Calculated properties

When Hg<sub>2</sub>SeTe in R3m is calculated with DFT (PBE), the bulk modulus is 37 GPa.
We ran AM05 on Cd<sub>4</sub>S<sub>3</sub>Te in Cm and found that its calculated lowest direct bandgap is 0.477 eV.
When SnAgNi<sub>2</sub> in Fm-3m is calculated with DFT (r2SCAN), the electronic density of states near the Fermi level (within about 0.2 eV) is 0.551 states/eV per atom and the mean Fermi speed is 6.415 10⁵ m/s.
We ran DFT (PBEsol) on GaIn<sub>5</sub>P<sub>6</sub> in P-4m2 (+1% uniaxial deformation along [001]) and found that its lattice parameter along the a axis is 4.085 Å, its lattice constant c is 17.59 Å, its crystal density is 4.692 g/cc, its mean distance to the closest neighbouring atom is 2.504 Å, its shortest Ga–neighbor distance in the first coordination shell is 2.410 Å and its maximum distance from Ga to its first-shell neighbors is 2.410 Å.
When VO<sub>2</sub>(B) in C2/m (under +5.4% shear between [010] and [001]) is calculated with DFT (PBE), the total magnetic moment per atom is 0.33 μ_B/atom.
We ran DFT (PBE) on GeSiO<sub>4</sub> in Cmmm and found that its E<sub>form</sub> is -2.09 eV per atom.
We ran DFT (PBEsol) on CuAu-ordered GaAlN<sub>2</sub> in P-4m2 and found that its crystal density is 4.744 g/cc, its mean distance to the closest neighbouring atom is 1.908 Å, its lattice parameter along the a axis is 3.142 Å, its lattice constant c is 4.423 Å and its mean distance d<sub>avg</sub> of the 4 nearest atoms from the Al site is 1.895 Å.
When Cd<sub>4</sub>Se<sub>3</sub>Te in P3m1 (-1.5% uniaxial deformation along [0001]) is calculated with DFT (r2SCAN), the average volume per atom is 30.2 Å3/atom.
We ran HSE06@PBE on Ca4Te3Se in Pm-3m and found that its calculated energy gap is 2.47 eV.
We ran DFT (r2SCAN) on CrMo<sub>5</sub>Zr<sub>2</sub>N<sub>8</sub> in P2/m (pressure: 6 GPa) and found that its maximum distance from N to its first-shell neighbors is 2.263 Å and its relative volume change is -1.782 %.
When rock-salt AgF in Fm-3m is calculated with AM05, the average volume per atom is 14.8 Å3/atom. When AgF (Fm-3m) is measured, the volume is 14.89 Å³/atom (diffraction).
We ran DFT (PBE) on MgO in P42/mnm (-2% uniaxial strain along [001]) and found that its electron band mass is 0.36 m_0.
When VNb<sub>4</sub>C<sub>2</sub>N<sub>3</sub> in P-6m2 (uniaxially strained by -2.25% along [11-20], zero transverse strain) is calculated with DFT (PBEsol), the mean distance to the closest neighbouring atom is 2.162 Å, the shortest C–neighbor distance in the first coordination shell is 2.111 Å and the maximum distance from C to its first-shell neighbors is 2.194 Å.
When Ag<sub>2</sub>Mg in P6<sub>3</sub>/mmc is calculated with EAM (force field), the average volume per atom is 19.5 Å3/atom.
When Al<sub>2</sub>GaInP<sub>4</sub> in R3m (+1.5% (10-10) biaxial strain) is calculated with DFT (PBEsol), the lattice constant c is 39.22 Å, the crystal density is 3.424 g/cc, the mean distance to the closest neighbouring atom is 2.399 Å, the shortest Al–neighbor distance in the first coordination shell is 2.374 Å, the maximum distance from Al to its first-shell neighbors is 2.410 Å and the out-of-plane strain normal to (10-10) is -1.014 %.
We ran LAK on Ti2PdAu in Pmm2 (+1.5% uniaxial strain along [001]) and found that its average volume per atom is 16.8 Å3/atom.